Calculated properties

NbPSe(100) slab in Immm, t_film = 6.9 Å; r2SCAN meta-GGA; density of states N(E) averaged over approximately EF ± 0.2 eV: 0.547 states/eV per atom
Sc₂O₂S in I4/mmm; MACE-MPA-0 (machine-learned potential); mean atomic volume: 14 Å³/atom [experimental value: Sc2O2S (P63/mmc): volume 13.43 Å³/atom (diffraction)]
Ni(111) slab in Fm3̄m, t_film = 10.0 Å; DFT (PBE); net magnetization: 0.7 μB/atom
Co₂NiSi₆ in Immm; PW91; density of states N(E) averaged over approximately EF ± 0.2 eV: 0.222 states/eV per atom